DFT-PBE run on As2Nb (I4/mmm) finished: volume = 17 Å³/atom [measured: As2Nb (C2/m): volume = 18.01 Å³/atom (295 K, diffraction)]
PBE+D3(BJ) run on Sn3S4TeSe (P3m1) finished: volume = 24 Å³/atom
DFT-PBEsol run on spinel ZnIn2O4 (Fd-3m) finished: volume = 13 Å³/atom
MACE-MPA-0 (machine-learned potential) run on C5HfNNb3Ti2 (Cm) finished: volume = 11 Å³/atom